Calculated properties

crystal & space group & system & theory & remark & result & observed \\
\hline
Sn$_3$MgO$_4$ & Pm & at 2 GPa & HSE06@PBE & - & theoretical smallest direct gap 1.617 eV & - \\
NiCoFe$_2$ & P4/mmm & +0.5% biaxial strain in the (001) plane & DFT-LDA & - & density of states within about 0.2 eV of the Fermi level 1.583 states/eV per atom; mean Fermi velocity 2.113 10⁵ m/s; spin polarisation near the Fermi level 37.67 %; largest spin moment on one atom 1.752 μB; energy relative to the unstrained cell 0.496 meV/atom; mean in-plane stress, positive in tension 1.718 GPa & - \\
BiSb$_3$Te$_6$ & R3m & -1% uniaxial strain along [1-100] & SevenNet-l3i5+D3(BJ) (machine-learned potential) & - & energy relative to the unstrained cell 0.325 meV/atom; uniaxial stress, positive in tension -0.324 GPa & - \\
RuTiP & P$\bar{6}$2m & at 2 GPa & DFT (PBEsol) & - & volume 13.3 Å³/atom & - \\
Hf4PtSi3 & Pm & - & r2SCAN meta-GGA & - & density of states within about 0.2 eV of the Fermi level 0.528 states/eV per atom & - \\
bcc Ta & - & +1.6% uniaxial strain along [110] & BLYP & - & theoretical band gap 0.00 eV & unstrained Ta (Im-3m): band gap 0 eV (a metal, no gap) \\
Li$_4$AsCl & R$\bar{3}$m & - & WC & doubtful & hole mass (harmonic mean over directions) 0.330 m_e & - \\
MnTe$_2$ & Pa$\bar{3}$ & +3% biaxial strain in the (110) plane, other dimensions held & LAK & - & net moment 1.25 μB/atom & - \\